DFT results

When Ca2Mn2Si2C in C2/m, monoclinic is calculated with r2SCAN, the mass per unit volume is 3.57 g/cm³, the E_compound − E_competing phases is 69 meV atom⁻¹, the cohesive energy E_c is 4.32 eV atom⁻¹ and the total DOS at the Fermi energy is 0.19 per eV per atom.
When NaCuCo2O4 in P-3m1, trigonal is calculated with r²SCANh, the formation energy is -1.40 eV atom⁻¹.
When BaPdCl6 in R-3m, rhombohedral is calculated with r²SCAN+rVV10, the magnetic moment per atom is 0.00 μB/atom.
When Co9Ni7H4 in P-3m1, trigonal is calculated with r2SCAN, the formation energy is 0.02 eV atom⁻¹.
When Ac2MgGeO6 in Fm-3m is calculated with r2SCAN, the mass per unit volume is 8.79 g/cm³, the E_compound − E_competing phases is -28 meV atom⁻¹ and the cohesive energy E_c is 6.09 eV atom⁻¹.
We ran r2SCAN on AgScSe2 in R-3m, rhombohedral and found that its formation energy is -1.27 eV atom⁻¹.
We ran r2SCAN on lutetium orthotantalate in P4/nbm, tetragonal and found that its formation energy is -3.50 eV atom⁻¹.
We ran r²SCAN+rVV10 on Cd2Mn3Te5 in Cm, monoclinic and found that its mass per unit volume is 5.87 g/cm³, its E_compound − E_competing phases is 81 meV atom⁻¹ and its cohesive energy E_c is 3.02 eV atom⁻¹.
We ran r²SCAN+U on LiCo2MnO4 in P-1, triclinic and found that its maximum local magnetic moment is 3.44 Bohr magnetons, its magnetization is 1.56 T and its energy by which FM order is favored over the best competing order is 7.3 meV per magnetic atom.
When Hf2Ga3 in Fdd2 is calculated with PBE, the G is 64 GPa and the Young's modulus E is 163 GPa.
We ran r2SCAN on Lu2O3 in R-3 and found that its mass per unit volume is 9.47 g/cm³ and its cohesive energy E_c is 7.27 eV atom⁻¹. Measurements on Lu2O3 (bcc, Ia-3) find a density of 9.42 g/cm³.
When Ba2Mn3As4 in Amm2, orthorhombic (element: Mn) is calculated with r²SCAN+U+V (U and V by linear response), the maximum atomic moment m_max within r²SCAN+U+V is 4.41 Bohr magnetons.
We ran r²SCAN+U with independent particles and HSE06's gap on MnTi(BO3)2 in R-3 (gap: HSE06, wavelength: 589, thickness: 500) and found that its ε_∞ (IPA) is 4.08.
We ran the learned potential PET-MAD, at its own relaxed structure and not DFT's on TlCu2O2 in I4/m and found that its V_0 (MLIP-relaxed structure) is 16.62 Å3/atom, its MLIP formation energy (MLIP-relaxed structures) is -0.531 eV atom⁻¹ and its ΔE_MLIP vs. competing phases (all phases MLIP-relaxed) is 108 meV atom⁻¹. In experiments on TlCu2O2 (Imma), the volume is 14.99 Å³/atom (diffraction).
We ran r2SCAN on La2Ni12Zn2Al3 in R32, rhombohedral and found that its atomic volume is 13.5 Å3/atom.
When Ba(OH)2·H2O in Pm, monoclinic is calculated with r²SCAN+rVV10, the E_compound − E_competing phases is 40 meV atom⁻¹.
We ran HSE06 on caesium cadmium triiodide in Cmmm, orthorhombic and found that its atomic volume is 53.4 Å3/atom.
We ran r²SCAN+rVV10 on MgCrSiO4 in Imma, orthorhombic and found that its magnetic moment per atom is 0.00 μB/atom.
When GdBiV2O8 in I-4, tetragonal is calculated with r2SCAN, the bulk modulus B is 145 GPa.
When Li2Mn2O5 in C2/m, monoclinic is calculated with r²SCAN+U (remark: the magnetic order is undecided), the maximum local magnetic moment is 2.68 Bohr magnetons, the magnetization is 0.43 T and the energy by which FM order is favored over the best competing order is -16.2 meV per magnetic atom.
We ran r²SCAN+U on Ba2TiReO6 in Cmcm and found that its formation energy is -2.92 eV atom⁻¹.
We ran r2SCAN on La2UO6 in P-3m1 and found that its bulk modulus B is 159 GPa.
When CuReO4 in P63 is calculated with r2SCAN, the mass per unit volume is 3.60 g/cm³ and the cohesive energy E_c is 5.20 eV atom⁻¹. When CuReO4 (phase not stated) is measured, the density is 5.7 g/cm³.
We ran r²SCAN+U on LiCo2CrO4 in P2/m, monoclinic and found that its mass per unit volume is 5.50 g/cm³ and its E_compound − E_competing phases is 56 meV atom⁻¹.
We ran r2SCAN on Mn3FeAsSe3 in Cm, monoclinic and found that its mass per unit volume is 4.62 g/cm³, its E_compound − E_competing phases is 135 meV atom⁻¹ and its cohesive energy E_c is 3.70 eV atom⁻¹.
We ran r²SCAN+U on Li5V3O8 in P2/m, monoclinic (remark: the magnetic order is undecided) and found that its maximum local magnetic moment is 1.50 Bohr magnetons, its magnetization is 0.00 T and its energy by which FM order is favored over the best competing order is -1 meV per magnetic atom.
When CsCoO2 in I-42d, tetragonal is calculated with r2SCAN, the maximum local magnetic moment is 2.52 Bohr magnetons and the magnetization is 0.00 T. As measured, CsCoO2 (Cmce) has an ordered moment of 2.628 μB (for Co, 300 K, neutron powder diffraction).
We ran r²SCAN+U on NiMnTi2O6 in P1, triclinic and found that its maximum local magnetic moment is 4.10 Bohr magnetons, its magnetization is 0.33 T and its energy by which FM order is favored over the best competing order is -12 meV per magnetic atom.
When ErS2 in P21/c, monoclinic is calculated with r2SCAN (remark: 4f moments left out), the magnetic moment per atom is 0.00 μB/atom.
We ran r²SCAN+rVV10 on BiAlTe3 in R3m, rhombohedral and found that its area-normalized exfoliation energy is 16.8 meV/Å².
We ran HSE06 on Tl2HfF6 in P-3m1, trigonal and found that its theoretical band-gap energy is 6.15 eV.
We ran r²SCAN+U on Li3FeF5 in I41, tetragonal and found that its mass per unit volume is 3.19 g/cm³ and its E_compound − E_competing phases is 72 meV atom⁻¹.